Computed values

BaPbS2 [#166], arsenic substituting for sulfur, 1 in 14 by DFT-PBEsol => net spin moment of the cell 0.998 μB, largest spin moment on one atom 0.188 μB
ordered Ge1.5Si1.5N4 [#174] by DFT-PBE => computed widest gap near the Fermi level 3.284 eV, computed gap between filled and empty levels 3.284 eV
Cl2F2MnZn(100) slab [#65], 10.2 Å film by DFT-PBEsol => net moment 0.83 μB/atom
brookite (titanium dioxide) by SevenNet-l3i5 (machine-learned potential) => volume 11.0 Å³/atom; vs experiment: volume 10.72 Å³/atom (diffraction)
Hf2SnSiO8 [I-4m2] by PBEsol+U => computed band gap 3.65 eV
C2TiV [#123] by DFT-r2SCAN => density of states within about 0.2 eV of the Fermi level 0.410 states/eV per atom, mean Fermi velocity 4.579 10⁵ m/s, shear modulus (Hill average) 212.1 GPa, Young's modulus (Hill average) 511.5 GPa, elastic constant C11 565.3 GPa, elastic constant C12 165.6 GPa
Si4TiW [#22] by DFT-PBEsol => volume 13.5 Å³/atom
SnGe7Si2 [R3m], Ga substituting for Si (next to 4 Ge), 16.7% Ga by GFN1-xTB (tight binding) => density of states within about 0.4 eV of the Fermi level 0.148 states/eV per atom
lithium iodate [#173] by DFT-r2SCAN (remark: doubtful) => hole mass (harmonic mean over directions) 4.383 m_e
ordered BiSbSe0.5Te2.5, atomically thin sheet by DFT-PBE (remark: doubtful) => electron affinity 4.50 eV
CHf2Sn MAX phase, neutral hafnium-site vacancy, 32-atom cell, from the pure elements by DFT-PBEsol => defect formation energy 4.08 eV
Be3S2Te2Zn(11-20) slab [#160], 3.8 Å film by DFT-PBE => ionization energy 5.98 eV